InGa2Al3As3P3 [P1]
functional: GFN1-xTB (tight binding)
aggregate shear-wave velocity V$_S$: 2.594 km s⁻¹
θ$_D$^el: 305.5 K

BeCl$_2$ [P$\bar{3}$m1, no. 164], sheet, 2-layer
functional: DFT (LDA)
EA: 1.68 eV

beta-TaNO [P21/c]
functional: DFT-PBE
computed E$_g$: 1.92 eV
measured: band gap 2.4 eV (powder, diffuse reflectance)

ReMoS$_4$ [Pm, no. 6], sheet, 1L
functional: PBE+D3(BJ)
mean distance to the closest neighbouring atom: 2.391 angstrom
vertical distance between the top and bottom atoms: 3.304 angstrom
cell parameter a: 3.101 angstrom
unit-cell parameter b: 5.493 angstrom

Cu$_4$OSe [P$\bar{4}$3m, no. 215], (110) surface, 6.6 Å thick layer
functional: hybrid DFT (HSE06)
computed minimum direct band gap: 1.909 eV

CsBr [I4/mmm, no. 139], S-on-Br substitution, -1.5% biaxial strain in the (001) plane, 1/16 doping
functional: DFT-PBE
cell parameter a: 5.145 angstrom
lattice parameter c: 7.423 angstrom
mean dopant–neighbour distance over the 6 closest atoms: 3.627 angstrom
ΔV/V (per-atom volumes): -0.123 %

ReTaSi$_4$ [C2/m, no. 12], (100) surface, 7.9 Å thick layer
functional: WC
WF: 4.86 eV

Ti$_2$PbCaO$_6$ [Pmm2, no. 25]
functional: DFT (r2SCAN)
remark: doubtful: it includes the strain energy of another functional's geometry
heat of formation: -3.01 eV per atom